{"formula": "KTi7C26S14", "sg": "P3", "xc": "r2SCAN+rVV10", "volume [Å³/atom]": 16}
{"formula": "GdGa", "sg": "Cmcm", "xc": "r²SCAN", "volume [Å³/atom]": 24}
{"formula": "TlLaO(CO3)", "sg": "P-6m2", "xc": "GGA-PBEsol", "volume [Å³/atom]": 16}
{"formula": "LiCuMgSiS4", "sg": "Pc", "xc": "r2SCANh", "volume [Å³/atom]": 19}
{"formula": "Zn2ZrTiN4", "sg": "Pc", "xc": "HSE", "volume [Å³/atom]": 13}
{"formula": "Ni2Pd6CuAu3Al6", "sg": "Cm", "xc": "r²SCAN", "volume [Å³/atom]": 14}
{"formula": "TlLaMgWO6", "sg": "P2_1/m", "xc": "HSE", "volume [Å³/atom]": 13}
{"formula": "ilmenite-type NiMnO3", "xc": "r2SCAN+U", "volume [Å³/atom]": 9}
{"formula": "ScSb5O14", "sg": "P-1", "xc": "r²SCAN", "volume [Å³/atom]": 12}
{"formula": "thorium molybdate (ThMo2O8)", "sg": "P2_1/c", "xc": "r²SCAN", "volume [Å³/atom]": 17, "experiment": "ThMo2O8 (Pbca): volume = 16.53 Å³/atom (diffraction)"}
{"formula": "Fe3Ni5Si", "sg": "P4/mmm", "xc": "r²SCAN", "volume [Å³/atom]": 12}
{"formula": "Ag6BiO8", "sg": "Fm-3m", "xc": "r2SCAN+rVV10", "volume [Å³/atom]": 17}